| Formula | Symmetry | System | Theory | Remark | Result | measured |
|---|---|---|---|---|---|---|
| PbLa2TiO6 (lead lanthanum titanium oxide) | R-3 | external pressure of 4.5 GPa | PBE | - | volume change -4.399 % | - |
| Hf3ZrO8 (hafnium zirconium oxide) | P-42m | - | PBEsol | doubtful | static relative permittivity 61 | - |
| GeSi | P63/mmc | - | LDA (VWN) | doubtful: it includes the strain energy of another functional's geometry | energy relative to the I-4m2 phase 49.25 meV/atom | - |
| Ce2AuO4 | I4/mmm | - | SevenNet-l3i5 (machine-learned potential) | - | average volume per atom 15 Å^3/atom | - |
| cubic perovskite BaO3Ti | - | - | r2SCAN | - | ΔE_f -3.4 eV/atom | BaO3Ti (P4mm): formation enthalpy -1660 kJ/mol, or -3.441 eV/atom (298 K, Barin's thermochemical tables) |
| Sr2CaTi2O7 | I4mm | +0.75% biaxial strain in the (100) plane | rigid-ion Morse (force field) | - | E_strained − E_unstrained 1.042 meV/atom; mean in-plane normal stress in the tension-positive convention 1.730 GPa | - |
| HgZnS2 (mercury zinc sulfide) | P3m1 | uniaxially strained by -1.6% along [0001] | HSE06@PBE | - | theoretical E_g^dir 1.373 eV | - |
| In2Ga2AlN5 (indium gallium aluminum nitride) | R3m | - | RPBE | doubtful: it includes the strain energy of another functional's geometry | ΔE_f -0.3 eV/atom | - |
| alpha-cristobalite O2Si | - | - | AM05 | - | theoretical E_g^dir 5.817 eV | O2Si (P42/mnm): optical gap 8.75 eV (single crystal, 290 K, optical absorption threshold) |
| Hf5Al2C3 (hafnium aluminum carbide) | R-3m | - | PBEsol | - | ΔE_f -0.8 eV/atom | - |
| W3MoSe8 | Imm2 | +2% biaxial strain in the (010) plane, other dimensions held | PBE+D3(BJ) | - | mean NN distance 2.547 Å; shortest bond length from W to its first coordination sphere 2.542 Å; longest W bond length in the first coordination shell 2.549 Å | - |
| Hf3Zr2TiN6 (hafnium zirconium titanium nitride) | C2/m | uniaxially strained by +2.4% along [001] | PET-OMAD-S (machine-learned potential) | - | average volume per atom 11 Å^3/atom | - |